Calculated properties

When the point defect v_{O}^0 (site 2 of 2) in BaSnO3 (Cmmm) (under -1.2% of biaxial strain in the (110) plane, 30-atom cell, from the pure elements) is calculated with PBE, the defect formation energy is 3.6 eV.
When Sn substituting for Ga (site 1 of 6) in Ga3As2Sb (P3m1) (16.7% Sn) is calculated with WC, the calculated gap between filled and empty levels is 0.000 eV.
When Te-I is calculated with PET-OMat-S (machine-learned potential), the volume is 35 Å³ per atom. In the lab, Te (P3121) shows a volume of 33.77 Å³/atom (diffraction).
We ran rVV10 on a free-standing 2D crystal of CdCl2-type CoCl2 (2 layers) and found that its electron affinity is 6.1 eV.
When a sheet of GeTe is calculated with PBE, the lattice constant a is 4.242 Å, the lattice constant b is 6.093 Å, the mean distance to the nearest neighbour is 2.738 Å, the height between the outermost atoms is 3.043 Å and the mean distance from Te to its 3 nearest neighbours is 2.832 Å.
When the (0 1 0) face of orthorhombic BaCl2 (Pnma) (7.0 Å film) is calculated with PBE0@PBE, the calculated band gap is 7.3 eV.
We ran rVV10 on the point defect Li_{i}^0 in GeBi2Te4 (R3m) (28-atom cell) and found that its largest shift of a host atom is 0.194 Å.
When the (0 1 0) face of SnO2 (Pbca) (9.7 Å film) is calculated with PBEsol, the ionization potential is 8.2 eV. Measurements on SnO2 (P42/mnm) find an ionisation energy of 8.6 eV.
We ran HSE06 on Sb substituting for Se (site 1 of 3) in Sn4S5Se3 (P1) (1 in 6) (remark: doubtful) and found that its net spin moment of the cell is 0.000 μB and its largest spin moment on one atom is 0.000 μB.
When the (010) surface of Ga2Al2P3As (Cm) (3.9 Å film) is calculated with RPBE, the calculated smallest direct gap is 2.204 eV.
When the point defect Li_{Cu} in CuMnO2 (P-1) (1 in 8) is calculated with PBEsol, the substitution energy is -2.0 eV.
When a free-standing 2D crystal of BiSbS3 (R3m) (2 layers) is calculated with PBE+D3 (remark: doubtful), the ionization potential is 5.8 eV.
When the point defect v_{Si}^0 (next to 4 Ge) in Ge7Si5 (P1) (36-atom cell, Ge-rich) is calculated with PBE (remark: doubtful: it includes the strain energy of another functional's geometry), the defect formation energy is 2.3 eV.
When Hf2SSe3 (P-3m1) is calculated with r²SCAN+D3(BJ), the energy of formation is -1.6 eV per atom.
When the point defect As_{S} in MoSTe (P-3m1) (1 in 8) is calculated with MACE-MPA-0+D3(BJ) (machine-learned potential), the substitution energy is 1.3 eV.
We ran r²SCAN on Ru4PdNi3Si4 (Pm) and found that its lattice constant a is 5.236 Å, its lattice constant b is 3.931 Å and its lattice constant c is 7.246 Å.
When the point defect v_{Se}^0 (site 4 of 6) in HfTaSe3Te (Pm) (24-atom cell, from the pure elements) is calculated with PBE+D3(BJ), the defect formation energy is 3.7 eV.
We ran PET-OMat-S (machine-learned potential) on Mn4Pt5Ni7 (Cmm2) and found that its volume is 13 Å³ per atom.
When a free-standing 2D crystal of SnSSe (Cm) (2 layers) is calculated with PBE+rVV10L (remark: doubtful), the mean electron mass is 0.34 electron masses.
When the (110) surface of CoPd2Ni (Pmm2) (6.4 Å film) is calculated with PBEsol, the density of states within about 0.2 eV of the Fermi level is 1.315 states/eV per atom, the spin polarisation near the Fermi level is -71.79 % and the largest spin moment on one atom is 2.040 μB.
When a sheet of Sb2S3 (P-3m1) (2 layers) is calculated with PBE+D3(BJ), the calculated band gap is 0.6 eV. As measured, bulk Sb2S3 (orthorhombic stibnite, Pnma) has a band gap of 1.7 eV (single crystal, optical absorption).
We ran PET-OMat-S (machine-learned potential) on Co substituting for Si (site 3 of 6) in Si6Ge5Sn (P3m1) (1 in 18) and found that its substitution energy is 1.7 eV.
When the (10-10) face of MgScPtSi (P63mc) (7.5 Å film) is calculated with PW91, the work function is 3.3 eV.
We ran r²SCAN+rVV10 on a free-standing 2D crystal of CdI2-type HfSe2 (3 layers) and found that its ionization potential is 5.8 eV.
We ran LDA on the point defect As_{O} (1-fold site) in CSiO4 (I41md) (1 in 16) (remark: doubtful) and found that its net spin moment of the cell is 0.490 μB and its largest spin moment on one atom is 0.214 μB.
We ran vdW-DF-cx on the point defect Bi_{Te} in K2Te (Immm) (under +1% of biaxial strain in the (110) plane, 1 in 8) and found that its net spin moment of the cell is 1.001 μB and its largest spin moment on one atom is 0.459 μB.
When the point defect v_{Ru}^0 (site 3 of 4) in TaNb2Ru9 (P4/mmm) (24-atom cell) is calculated with PBE, the density of states within about 0.4 eV of the Fermi level is 1.162 states/eV per atom.
When As substituting for Te in rock-salt PbTe (Fm-3m) (1 in 16) is calculated with PBEsol (remark: doubtful), the substitution energy is 1.2 eV.
When AlB3N4 (Cm) is calculated with PBEsol, the mean distance from B to its 4 nearest neighbours is 1.619 Å and the mean distance from Al to its 4 nearest neighbours is 1.784 Å.
When B20 RuGe (P213) is calculated with TPSS (remark: doubtful: it includes the strain energy of another functional's geometry), the energy of formation is -0.3 eV per atom.
When the (0 0 1) face of MnFe2Co2 (C2/m) (8.9 Å film) is calculated with PBEsol, the mean distance to the nearest neighbour is 2.367 Å, the distance between the film's outermost nuclei is 7.741 Å and the shortest distance between two atoms is 2.311 Å.
We ran PBE on the (1 1 0) face of NiCuAl2 (P4/mmm) (6.1 Å film) and found that its density of states within about 0.2 eV of the Fermi level is 0.405 states/eV per atom.